DFT results

Calculations on xenotime holmium phosphate with r2SCAN, harmonic yield a highest Γ phonon frequency (with NAC) of 1189 cm-1.

Calculations on bixbyite indium oxide (space group Ia$\bar{3}$, cubic) with PBE+D3 (remark: of the electrons alone, at long wavelengths) yield a refractive index n of 2.22 and an optical birefringence of 0.000. Measurements on it find a refractive index of 2.08 (cubic, Tl2O3 type, at 589.3 nm).

Calculations on Cu2CdSiS4 (space group Pmn21) with optB88-vdW yield an enthalpy of formation of -0.57 eV atom⁻¹.

Calculations on D022 TaPd$_3$ with DFT (PBE) yield an enthalpy of formation of -0.49 eV atom⁻¹. Experiment gives it a formation enthalpy of -144.4 kJ/mol (direct synthesis calorimetry at 1473 K).

Calculations on wulfenite (lead molybdate) (space group I4$_1$/a, tetragonal) with SCAN (remark: without LO-TO splitting) yield a highest Γ-point phonon frequency of 885 cm-1. When it is measured, the highest zone-centre phonon is 866 cm⁻¹ (powder, Raman).

Calculations on Pt$_2$Al$_3$ (space group P$\bar{3}$m1, trigonal) with DFT (r2SCAN) yield a mean atomic volume of 15.9 A^3/atom.

With r2SCAN+D3, we obtain for downeyite (selenium dioxide) an enthalpy of formation of -0.73 eV atom⁻¹. Experiment gives it a formation enthalpy of -225.4 kJ/mol (298 K).

Calculations on SrCd2Sb2 (space group P-3m1) with HSEsol yield an enthalpy of formation of -0.62 eV atom⁻¹.

With DFT (PBEsol), we obtain for FeB-type LaSi (space group Pnma) a mean atomic volume of 24.8 A^3/atom. Measurements on LaSi (Pnma) find a volume of 25.16 Å³/atom (diffraction).

Calculations on hcp Dy (space group P63/mmc) with DFT (r2SCAN) yield a longitudinal sound speed of 3.13 km/s, a transverse sound velocity of 1.88 km/s and a θ$_D$ of 194 K. Experimentally, it has a longitudinal speed of sound of 3.07 km/s, a transverse speed of sound of 1720 m/s and a Debye temperature of 183 K (low-temperature limit).

With B3LYP, we obtain for cubic cobalt(II) oxide (space group Fm$\bar{3}$m, cubic) a high-frequency relative permittivity of 5.22. Experiment gives it an electronic permittivity of 5.3 (295 K).

Calculations on orthorhombic calcium silicon nitride (on the r2SCAN structure) with B3LYP yield a calculated band gap of 5.21 eV. As measured, it has an optical gap of 4.16 eV (orthorhombic, approximate value, diffuse reflection spectrum).

With DFT (r2SCAN), we obtain for FeB-type thorium monosilicide a cell parameter a of 7.978 Å and a cell parameter along the b axis of 4.134 Å. As measured, ThSi (Pnma) has a = 7.88, b = 4.15, c = 5.89 Å (diffraction, on the paper's own axes).

With optB86b-vdW, we obtain for IrSn$_2$ (space group Fm$\bar{3}$m, cubic) a cell parameter a of 6.393 Å. Experimentally, it has a = 6.338 Å (fluorite type).

Calculations on Bi$_4$O$_3$(BO$_3$)$_2$ (space group P2$_1$/c, monoclinic) with B3LYP yield a calculated band gap of 4.41 eV. Measurements on Bi4O3(BO3)2 (P21/c) find a band gap of 3.02 eV.

Calculations on cadmium telluride (CdTe) with hybrid DFT (HSE06) yield a cell parameter a of 6.573 Å. Experimentally, CdTe (F-43m) has a = 6.482 Å (zincblende, 298 K).

With HSE06+D3, we obtain for Ruddlesden-Popper Sr2TiO4 (space group I4/mmm) an enthalpy of formation of -3.29 eV atom⁻¹. Experiment gives it a formation enthalpy of -2287.8 kJ/mol (tetragonal, 298 K).

With r2SCAN+rVV10, we obtain for Pd3Si (space group Pnma) a cell parameter a of 5.784 Å, a cell parameter along the b axis of 7.533 Å and a unit cell dimension c of 5.264 Å. When Pd3Si (Pnma) is measured, a = 5.735, b = 7.555, c = 5.26 Å (diffraction, on the paper's own axes).

Calculations on KSb (space group P2$_1$/c, monoclinic) with vdW-DF-cx yield a cell parameter a of 7.133 Å, a cell parameter along the b axis of 6.968 Å, a unit cell dimension c of 13.339 Å and a β of 114.74 °. Experimentally, it has a = 7.156, b = 6.917, c = 13.355 Å (diffraction, on the paper's own axes).

With B3LYP, we obtain for hübnerite (manganese tungstate) (remark: without LO-TO splitting) a highest Γ-point phonon frequency of 878 cm-1. Experimentally, it has a highest zone-centre phonon of 885 cm⁻¹ (wolframite, 298 K, highest Raman-active mode, Ag; infrared modes not listed, Raman spectroscopy).

Calculations on monoclinic potassium chlorate with HSE06+D3 yield a calculated smallest direct gap of 7.30 eV. In experiments on it, the band gap is 8.0 eV (reflection and photoemission yield spectra).

With PBE+D3, we obtain for hexagonal yttrium orthoaluminate a cell parameter a of 3.454 Å and a unit cell dimension c of 11.412 Å. Experiment gives YAlO3 (P63/mmc) a = 3.68, c = 10.52 Å (diffraction).

Calculations on alpha-lithium orthoborate with BLYP yield a cell parameter a of 3.322 Å, a cell parameter along the b axis of 9.245 Å, a unit cell dimension c of 8.446 Å and a β of 101.90 °.

With PBE+U, we obtain for scheelite-type BaWO4 (space group I41/a) a total (electronic + ionic) dielectric constant of 9.9. In experiments on BaWO4 (I41/a), the static permittivity is 8.2 (ceramic, microwave frequency, sintered).

With BLYP, we obtain for zirconium tin carbide MAX phase (space group P6$_3$/mmc, hexagonal) a single-crystal elastic constant C33 of 208 GPa, a single-crystal elastic constant C44 of 72.0 GPa and a single-crystal elastic constant C66 of 70.2 GPa.

With rev-vdW-DF2, we obtain for alpha-cobalt(II) iodide an enthalpy of formation of -0.02 eV atom⁻¹. When it is measured, the formation enthalpy is -88.7 kJ/mol (298 K).

With DFT (LDA), we obtain for hexagonal perovskite Ba$_5$Ta$_4$O$_{15}$ a mean atomic volume of 13.7 A^3/atom. In the lab, Ba5Ta4O15 (P-3m1) shows a volume of 14.29 Å³/atom (298 K, diffraction).

Calculations on Ca2MgSi2O7 (space group P-421m) with rVV10 yield a mean atomic volume of 13.0 A^3/atom. Measurements on it find a volume of 12.81 Å³/atom (300 K, diffraction).

With DFT (PBE), we obtain for B4C (space group Cm) an enthalpy of formation of -0.10 eV atom⁻¹. Experimentally, B4C (R-3m) has a formation enthalpy of -17.1 kcal/mol (298 K).

Calculations on yttrium dialuminide (YAl$_2$) (space group Fd$\bar{3}$m, cubic) with rev-vdW-DF2 yield a cell parameter a of 7.844 Å. In experiments on it, a = 7.86 Å (MgCu2 type (C15)).

Calculations on Ba2NiWO6 (space group Fm-3m) with vdW-DF3-opt2 (remark: in its own antiferromagnetic order) yield a net spin moment of 0.00 μB/atom.

Calculations on α-boron suboxide with DFT (PBEsol) yield a calculated smallest direct gap of 1.84 eV.